Computed values

Calculations on Cu2Pd8Pt (space group C2/m) with EAM (force field) yield a θD from elastic constants of 286.7 K.
With vdW-DF, we obtain for a neutral Se vacancy (site 5 of 5) in Nb2Se9 (space group C2/c, No. 15) (calculated in a cell of 44 atoms) a computed width of the largest electronic gap close to EF of 0.732 eV and a computed electronic gap between occupied and empty levels of 0.732 eV.
Calculations on a Na substitutional on Pt in cooperite (PtS) (1/16 substitution) with r²SCAN yield a length of lattice vector a of 3.499 Å, a c lattice constant of 6.175 Å, an average distance from the impurity site to the 4 nearest atoms of 2.599 Å and a relative variation of the volume per atom of 1.220 %.
With PBEsol, we obtain for the (010) facet of Ag5Cu4 (space group Fmmm, No. 69) (8.1 Å slab) a workfunction of 4.47 eV.
Calculations on ZrNi2Si2 (space group I4/mmm, No. 139) with r²SCAN yield a length of lattice vector a of 3.751 Å and a c lattice constant of 9.639 Å. In the lab, it shows a = 3.75, c = 9.68 Å (diffraction).
With HSE12, we obtain for TiO2 (space group P6_3/mmc, No. 194) a computed E_gap of 5.51 eV. Measurements on TiO2 (anatase, I41/amd) find a band gap of 3.14 eV (powder, single-beam photoacoustic spectroscopy).
Calculations on CuAu11Si2 (space group Immm, No. 71) (intermediate pair) with r2SCAN+SOC (remark: doubtful: it includes the strain energy of another functional's geometry) yield a pair interaction energy (negative = attractive) of -0.052 eV.
With r²SCAN, we obtain for MgLa2NbO6 (space group R-3, No. 148) a computed E_gap of 0.00 eV.
Calculations on Ca6GaAl (space group I4/mmm, No. 139) with vdW-DF-cx (remark: doubtful: it includes the strain energy of another functional's geometry) yield a formation energy from the elements of -0.19 eV atom⁻¹.
Calculations on SrCa2Mg2Ga2 (space group R-3m, No. 166) with r2SCAN+SOC yield a computed E_gap of 0.00 eV.
Calculations on a neutral Te vacancy in a sheet of TeSe2 (36-atom cell) with r²SCAN yield a workfunction of 5.82 eV.
Calculations on the (010) facet of Mo2Si3Ge (space group Amm2, No. 38) (9.1 Å slab) with PBEsol yield a workfunction of 4.29 eV.
Calculations on a Cr substitutional on Mg in cubic Mg2Ge (1/32 substitution) with PBEsol yield a computed electronic gap between occupied and empty levels of 0.000 eV.
With LDA, we obtain for the (010) facet of Y8Zn2In (space group C2/m, No. 12) (7.7 Å slab) an average DOS within approximately ±0.2 eV of the Fermi level of 1.347 states/eV per atom.
With r²SCAN, we obtain for a neutral Sn vacancy in Ba3AlSn2O9 (space group P-3m1, No. 164) (calculated in a cell of 30 atoms) a mean outward displacement of first-shell atoms from the defect site of 0.187 Å and a largest displacement of a host atom of 0.263 Å.
With PBEsol, we obtain for the (11-20) facet of BaLaTe2 (space group R-3m, No. 166) (7.0 Å slab) an average DOS within approximately ±0.2 eV of the Fermi level of 0.552 states/eV per atom.